Al₃InN₄ [Amm2]; PET-OMAD-S (machine-learned potential); orientation-averaged phonon thermal conductivity at 300 K: 74.95 W/mK; isotopically pure lattice thermal conductivity κ_pure at 300 K, averaged over x, y and z: 75.38 W/mK
SnNi₂Sb [P6̄m2], +1.2% equibiaxial strain in (0001); PBEsol+DMFT; largest lasting magnetic moment of any d shell in the paramagnetic regime: 0.062 μ_B; largest instantaneous d-electron local moment: 0.968 μ_B; quasiparticle mass enhancement 1/Z: 1.246
Al4CO4 [Cmc21], +2.25% uniaxial strain along [001]; HSE06 hybrid DFT; mean atomic volume: 12.5 Å³/atom; vs experiment: unstrained Al4CO4 (Cmc21): volume = 12.46 Å³/atom (diffraction)
BaSrI3Cl [R3m]; SevenNet-l3i5 (machine-learned potential) (remark: doubtful: the cell and its end members may not have kept one structure); ΔE_mix vs. R3̄m BaSrCl₄ and R3̄m BaSrI₄: 50.82 meV atom⁻¹
CrB-type strontium monosilicide; RPA@r2SCAN; formation energy: -0.50 eV/atom; vs experiment: formation enthalpy = -103.4 kJ/mol (powder, 298 K, Knudsen effusion mass spectrometry and weight loss)
BaInAlGe2 [P3m1]; DFT (PBEsol); minimum optical phonon frequency ω_min at the Γ point (imaginary modes negative): 52.06 1/cm
CsLiMnTe2 [I-4m2], +1.6% biaxial strain in the (001) plane; PBEsol+DMFT (remark: not the ground state); largest lasting magnetic moment of any d shell in the paramagnetic regime: 4.820 μ_B; largest instantaneous d-electron local moment: 4.839 μ_B
WV₂TiN₄ [P3m1]; SCAN+rVV10; near-Fermi-level density of states (DOS, window half-width ≈ 0.2 eV): 0.282 states/eV per atom
Zn₂MgAsClI₂ [Pm]; DFT-LDA (remark: doubtful); hole effective mass mh* harmonically averaged over directions: 0.333 mₑ
TiLa₂Te [R3̄m]; DFT-LDA (remark: not the ground state; doubtful: it includes the strain energy of another functional's geometry); formation energy: -0.25 eV/atom
Pt₂TiYCa [I4̄m2]; PET-OMAD-S (machine-learned potential); formation energy: -0.72 eV/atom
AlInCu₂S₄ [I4̄2m]; HSE06 hybrid DFT; computed direct band gap: 1.791 eV
Ir₇Ti [Fm3̄m]; DFT (PBEsol) (remark: without LO-TO splitting); ω_max(Γ): 217 1/cm
Y3Ir2CuAl3 [P-62m]; r2SCAN+rVV10; near-Fermi-level density of states (DOS, window half-width ≈ 0.2 eV): 0.478 states/eV per atom
Cu₃SrBa₂O₆ [C2/m]; r2SCAN meta-GGA (remark: doubtful: the average over energy may be far from the value at the Fermi level itself, and can even change the other way); near-Fermi-level density of states (DOS, window half-width ≈ 0.4 eV): 0.197 states/eV per atom
W₃TiS₅Te₃ [P3m1]; rVV10; minimum optical phonon frequency ω_min at the Γ point (imaginary modes negative): 14.59 1/cm